Simulation summary

crystal & symmetry & theory & result & measured \\
\hline
V2FeB6 & R-3m & GGA-PBE & density 5.27 g/cm³; energy above competing phases 38 meV/atom; cohesive energy 6.47 eV/atom; states at Fermi level 0.39 per eV per atom & - \\
MnScTiO4 & C2/c & r2SCAN+U+rVV10 & net magnetic moment 0.0 μB/atom & - \\
3R-CaSi2 & - & r²SCAN & volume 22 Å³/atom & CaSi2 (P-3m1): volume 22.25 Å³/atom (diffraction) \\
perovskite GdCoO3 & - & r²SCAN & volume 11 Å³/atom & - \\